According to SevenNet-0 (machine-learned potential), HfSiC2 (space group P3m1, #156) has an elastic stiffness c44 of 56.10 GPa, a polycrystalline Poisson's ratio ν (Hill average) of 0.342, a polycrystalline P-wave velocity of 6.237 km s⁻¹, a polycrystalline shear wave velocity of 3.059 km s⁻¹ and a Debye temperature (elastic) of 436.1 K.
At the PBEsol level, fluorite-type AuGa2 (on the lattice of PtGa2) shows a B_0 of 134 GPa.
According to PBE, B3 AlAs (remark: without LO-TO splitting) has a top zone-centre optical mode of 346 1/cm. As measured, AlAs (F-43m) has a highest zone-centre phonon of 363 cm⁻¹ (zinc blende, Raman).
According to PBE, rock-salt LiBr (at 10 GPa) has a cell volume per atom of 16.6 Å3/atom. In experiments on LiBr (Fm-3m) at ambient pressure, the volume is 20.81 Å³/atom (diffraction).
According to HSE06, KCaF3 (space group Pm-3m) has a calculated bandgap energy of 8.40 eV. Measurements on KCaF3 (Pnma) find a band gap of 10.86 eV.
According to PBE, PbHgO2 (space group R-3m, #166) (remark: without LO-TO splitting) has a top zone-centre optical mode of 588 1/cm.
At the PET-OMat-S (machine-learned potential) level, TaRhW2 (space group P4/mmm, #123) shows a cell volume per atom of 16.3 Å3/atom.
According to vdW-DF-cx, RhS2 (space group P4_2/mnm, #136) has a near-Fermi-level density of states (DOS, window half-width ≈ 0.2 eV) of 1.213 states/eV per atom.
According to SevenNet-l3i5 (machine-learned potential), breithauptite (NiSb) (+1.5% uniaxial strain along [0001]) has a lowest Γ-point phonon frequency excluding acoustic modes (imaginary reported as negative) of 109.5 1/cm.
According to PBEsol, ordered Sc0.5In0.5N (space group P4/mmm, #123) (-1% biaxial strain in the (001) plane) (remark: without LO-TO splitting) has a top zone-centre optical mode of 495 1/cm.
According to PET-OMAD-S (machine-learned potential), rock-salt ZrN (space group Fm-3m, #225) (at 5 GPa) has a polycrystalline P-wave velocity of 7.778 km s⁻¹, a polycrystalline shear wave velocity of 4.354 km s⁻¹ and a Debye temperature (elastic) of 638.4 K. In the lab, ZrN (Fm-3m) at ambient pressure shows a Debye temperature of 515 K (calorimetric, heat capacity).
According to PBEsol, rock-salt NbC (at 6 GPa) has a cell volume per atom of 10.8 Å3/atom. Measurements on NbC (Fm-3m) at ambient pressure find a volume of 11.16 Å³/atom (diffraction).
According to PBEsol, B2 HfRu (space group Pm-3m, #221) has a bulk resistivity at room temperature of 5.5 μΩ cm.
According to MS2, fluorite CdF2 (+1.6% biaxial strain in the (001) plane) has an energy difference ΔE with respect to the unstrained lattice of 3.509 meV atom⁻¹ and an average in-plane stress (tensile positive) of 3.058 GPa.
According to PET-OMAD-S (machine-learned potential), LaPdPb2 (space group P4/mmm, #123) has an E_f of -0.45 eV per atom.
According to PBEsol, Pt (space group Fm-3m, #225) (+3% biaxial strain in the (001) plane) has a product of resistivity and electron mean free path in the ab plane of 3.637 10⁻¹⁶ Ω m², a ρ × λ parallel to the c axis of 3.499 10⁻¹⁶ Ω m², an energy difference ΔE with respect to the unstrained lattice of 15.67 meV atom⁻¹ and an average in-plane stress (tensile positive) of 5.137 GPa.